First-principles data

compound	space group	system	theory	result	observed
platinum disulfide	P-3m1, #164	freestanding sheet, 3 monolayers	rVV10	electron affinity 4.99 eV	-
IrCu5Al6	Pmmm	neutral Cu vacancy (next to 8 Al and 6 Cu), 24-atom cell	LDA	density of states within about 0.4 eV of the Fermi level 0.259 states/eV per atom	-
AlAuGa	R-3m, #166	-	PET-MAD-S 1.6 (machine-learned potential)	elastic constant C44 23.53 GPa	-
NbTe4	P4/mcc	-	r2SCAN	volume 30.2 Å³/atom	volume = 28.88 Å³/atom (diffraction)